We ran MACE-MPA-0 (machine-learned potential) on thortveitite-type scandium pyrogermanate ((100) plane strained biaxially by -1.5%) and found that its volume is 12.7 Å³/atom.
We ran HSE on Al5P3Sb2 (R3m) ((10-10) plane strained biaxially by -1.5%) and found that its volume is 23.3 Å³/atom.
In experiments on unstrained Ga2Se3 (Cc), the volume is 24.56 Å³/atom (diffraction). We ran PBEsol+D3(BJ) on digallium triselenide (I4_1md) ((001) plane strained biaxially by +1.2%) and found that its volume is 26.6 Å³/atom.
We ran OFR2 on GeIn2Pd3 (P6/mmm) and found that its volume is 19.3 Å³/atom.